Simulation summary

Formula, Symmetry, System, Method, Remark, Cell volume per atom [Å^3/atom], expt.
Ti3SiC, "Pm-3m, #221", -, SevenNet-l3i5 (machine-learned potential), -, 14.0, -
Y3PSb2, P-3m1, -0.75% biaxial strain in the (0001) plane, DFT-PBEsol, -, 26.0, -
Ti5CrMn6, Immm, -, DFT-PBEsol, -, 12.4, -
FePd2Rh, I-4m2, -, SevenNet-l3i5 (machine-learned potential), -, 14.6, -
TaW5Mo, "Fmm2, #42", (001) in-plane biaxial strain of -4.5%, DFT-r2SCAN, -, 15.3, -
GaAlPAs, "P3m1, #156", (0001) in-plane biaxial strain of +1.5%, GFN1-xTB (tight binding), -, 22.8, -
SnGe4S3Te2, R3m, -, DFT (LDA), doubtful: it relaxed to a cell whose proportions differ from the given one's by over 8%, 22.8, -
C6Cl2N4S2, "P21/c, #14", at 6 gigapascals, r2SCAN+D3(BJ), -, 12.5, "C6Cl2N4S2 (P21/c) at ambient pressure: volume 15.53 Å³/atom (293 K, diffraction)"